Calculated properties

Zn on the Cu site in NiAs-type CuSn (P6$_3$/mmc) (substituted fraction x = 1/16) was studied in r²SCAN, where its density of states within about 0.4 eV of the Fermi energy equals 0.297 states/eV per atom.

Within LDA, Si$_4$TiV (F222) is found to have a volume of 12.8 Å3/atom.

alpha-quartz germanium(IV) oxide(0001) (P3$_1$21) (11.5 Å thick) was studied in PW91, where its specific surface energy equals 0.60 J/m^2.

As$_4$Be$_3$Y$_2$ (P$\bar{6}$m2) was studied in PBEsol, where its Voigt–Reuss–Hill shear modulus equals 32.32 GPa, its Hill-averaged Young's modulus equals 83.70 GPa, its C11 equals 137.0 GPa, its C12 equals 63.46 GPa, its C13 equals 29.71 GPa and its C33 equals 106.1 GPa.

Within PBE, BaO$_6$SnSrTi (Pmmm) is found to have a volume of 13.4 Å3/atom.

Cd$_2$MgO$_6$Zn$_3$ (Cm) was studied in PBE, where its formation energy equals -1.47 eV atom⁻¹.

Ga on the Si site in GeO$_4$Si (I$\bar{4}$) (+2.25% (001) epitaxial strain, dopant fraction 1/4) was studied in r²SCAN, where its net spin magnetization integrated over the cell equals 1 μB and its highest spin moment of any atom equals 0.188 μB.

The (001) surface of WMoC (P21/c) (6.1 Å film) was studied in PET-MAD-S 1.6 (machine-learned potential), where its specific surface energy equals 3.28 J/m^2.

Within BLYP, Al$_2$CuNi (Cm) (remark: doubtful: it includes the strain energy of another functional's geometry) is found to have a formation energy of -0.36 eV atom⁻¹.

CdInGaSe4 (I-4) was studied in r²SCAN, where its hole effective mass (harmonic mean over directions) equals 0.317 mₑ.

Within PBEsol, MoNTi (I4$_1$md) is found to have a density of states within about 0.2 eV of the Fermi energy of 0.832 states/eV per atom.

beta-AlGaO$_3$(100) (5.8 Å thick) was studied in LDA, where its calculated band gap equals 3.20 eV. As measured, AlGaO3 (alloy, R-3c) has a band gap of 6.45 eV (film, XPS energy-loss onset).

A freestanding sheet of PtS$_2$Se$_2$Zr (Pm) (1L nanosheet) was studied in r²SCAN+rVV10 (remark: doubtful), where its VBM depth below vacuum equals 6.12 eV.

Within LDA, the (001) surface of CoNi2Si6 (Immm) (17.0 Å film) (remark: doubtful: it includes the strain energy of another functional's geometry) is found to have a specific surface energy of 1.78 J/m^2.

MoN$_2$W(11$\bar{2}$0) (P3m1) (5.8 Å thick) was studied in PBEsol, where its specific surface energy equals 1.59 J/m^2.

Cl$_5$K$_3$Na$_2$(010) (Immm) (9.1 Å thick) was studied in LDA, where its calculated direct band gap equals 4.776 eV.

A (100)-oriented film of Co$_2$IrNi (~10 Å thick ({100} of the parent tetragonal lattice), outermost Co replaced by Pt) was studied in PBEsol, where its magnetization M equals 0.98 μB per atom.

Within PBE, BiGe$_2$SbSe$_3$Te$_2$ (Cm) is found to have a volume of 30.1 Å3/atom.

Within r²SCAN, a freestanding sheet of MoTe$_4$W (Cm) (1L nanosheet) is found to have a calculated band gap of 1.25 eV.

Within LDA, the (010) surface of InGaAlAs3 (Imm2) (4.1 Å film) is found to have a conduction band minimum below the vacuum level of 3.97 eV.

Within r²SCAN, Ga on the Zn site (next to 3 Sn and 7 Zn) in SnZn$_3$ (Pmmn) (Ga doping level: 16.7%) (remark: doubtful: the cells may differ in a second way, such as a distortion that only some of them made, so their differences needn't come from the stated change) is found to have a density of states within about 0.4 eV of the Fermi energy of 0.342 states/eV per atom.

C$_2$Nb$_3$V(11$\bar{2}$0) (P3m1) (6.2 Å thick) was studied in PBE, where its work function equals 3.34 eV.

AlIn$_2$LiP$_4$Sr (P$\bar{4}$2m) was studied in PW91 (remark: doubtful: it includes the strain energy of another functional's geometry), where its excess enthalpy over a mechanical mixture of P$\bar{4}$3m LiSrIn$_3$P$_4$ and P$\bar{4}$3m LiSrAl$_3$P$_4$ equals -11.86 meV/atom.

CSi$_{12}$Sn$_3$ (I$\bar{4}$m2) was studied in LDA, where its formation energy equals 0.26 eV atom⁻¹.

A freestanding sheet of MoSe$_4$W (Pmma) (3-layer-thick film) was studied in r²SCAN, where its calculated direct band gap equals 1.356 eV. When bulk MoSe4W (alloy, P63/mmc) is measured, the smallest direct gap is 1.6 eV (80 K, reflectance).

Within rev-vdW-DF2, Se on the I site in IMoP (P6$_3$mc) (substituted fraction x = 1/8) is found to have a ΔE$_{sub}$ of -1.04 eV.

Sb on the Cd site in defect chalcopyrite Al$_2$CdTe$_4$ (I$\bar{4}$) (substituted fraction x = 1/5) was studied in r²SCAN, where its net spin magnetization integrated over the cell equals 0.999 μB and its highest spin moment of any atom equals 0.224 μB.

The (010) surface of CoB (Pnma) (9.1 Å film) was studied in LDA (remark: doubtful: it includes the strain energy of another functional's geometry), where its specific surface energy equals 3.69 J/m^2.

A sheet of In2Ga4SeS5 was studied in r²SCAN (remark: doubtful), where its VBM depth below vacuum equals 6.27 eV.

F$_3$H$_6$LaY$_2$ (R$\bar{3}$m) was studied in r²SCAN, where its volume equals 15.1 Å3/atom.

B2 MnPd (Pm$\bar{3}$m) was studied in PBEsol (remark: not the ground state), where its magnetization M equals 2.19 μB per atom.

CaGeSr (Pnma) was studied in PET-MAD-S 1.6 (machine-learned potential), where its formation energy equals -0.74 eV atom⁻¹.